Simulation summary

Q: What does PBE+D3(BJ) give for WSTe (R3m, #160) (at p = 4 GPa)?
A: The calculated direct band gap is 1.301 eV.

Q: What does LDA give for brownmillerite In2Ba2O5?
A: The calculated direct band gap is 0.923 eV.
Experiment gives it an optical gap of 2.94 eV (at an unstated temperature, by diffuse reflectance spectroscopy, on a polycrystal).

Task: estimate the PBE0@PBE result for NbO2F (P4/mmm, #123).
Answer: calculated direct band gap 4.628 eV
Measurements on NbO2F (alloy, Pm-3m) find a band gap of 3.2 eV.

Task: estimate the BLYP result for AlGe2TaO6 (Fm-3m, #225).
Answer: calculated direct band gap 2.136 eV

Q: What does HSE06 give for CuInSe2 (P-4m2) (+1% uniaxial strain along [001])?
A: The calculated direct band gap is 0.585 eV.
In experiments on unstrained CuInSe2 (tetragonal, I-42d), the band gap is 1.01 eV (direct).

Q: What does HSE06@PBE give for Ge3N4 (I-43d, #220) (biaxial ε∥ = -0.75%, (110) plane)?
A: The calculated direct band gap is 3.121 eV.

Task: estimate the HSE06 result for ordered BaZr0.5Ti0.5O3 (Fm-3m, #225) (starting from the Fm-3m structure).
Answer: calculated direct band gap 3.857 eV

Task: estimate the LDA result for ordered Mg0.75Zn0.25O (Pm-3m, #221) (biaxial ε∥ = +0.8%, (001) plane).
Answer: calculated direct band gap 3.332 eV

Q: What does r2SCAN+rVV10 give for 4H-GeC (P63mc before relaxation)?
A: The calculated direct band gap is 3.443 eV.

Q: What does PBE give for LiCuCl2 (R3m) (at 1.5 GPa)?
A: The calculated direct band gap is 1.538 eV.

Task: estimate the GW (G₀W₀@PBE) result for fluorite CdF2.
Answer: calculated direct band gap 6.192 eV
In experiments on CdF2 (Fm-3m), the smallest direct gap is 8.7 eV.

Task: estimate the HSE06@PBE result for tetragonal GeO2.
Answer: calculated direct band gap 3.906 eV
Experiment gives it a band gap of 4.68 eV (rutile, 10 K, optical absorption).